First-principles data

ordered Sn0.5Si0.5O2 [P21], P atom occupying an O lattice site (site 1 of 4), 1 in 16 by DFT (PBEsol) => substitution energy 4.84 eV
CdCoF4 [Cmmm] by DFT (PBEsol) => volume 13.3 Å³/atom
NbSSe [P-6m2] by MS2 (remark: doubtful) => density of states within about 0.4 eV of the Fermi level 0.680 states/eV per atom
Sn2SSe3 [P-3m1] by PBE+D3(BJ) => computed widest gap near the Fermi level 0.517 eV, computed gap between filled and empty levels 0.517 eV
fcc La [Fm-3m] by DFT (PBEsol) => bulk modulus 27 GPa [measured: bulk modulus 24.8 GPa (fcc)]
AuAl [P21/m], (010) surface, 7.0 Å film by DFT (PBE) => mean distance to the nearest neighbour 2.551 Å, distance between the film's outermost nuclei 5.023 Å, shortest distance between two atoms 2.529 Å
DyNiSb [F-43m] by PW91 => computed band gap 0.00 eV [measured: band gap 0.13 eV (quoted experiment)]
InGaAl2N4(010) surface [Cm], 8.1 Å film by r2SCAN meta-GGA => electron affinity 3.75 eV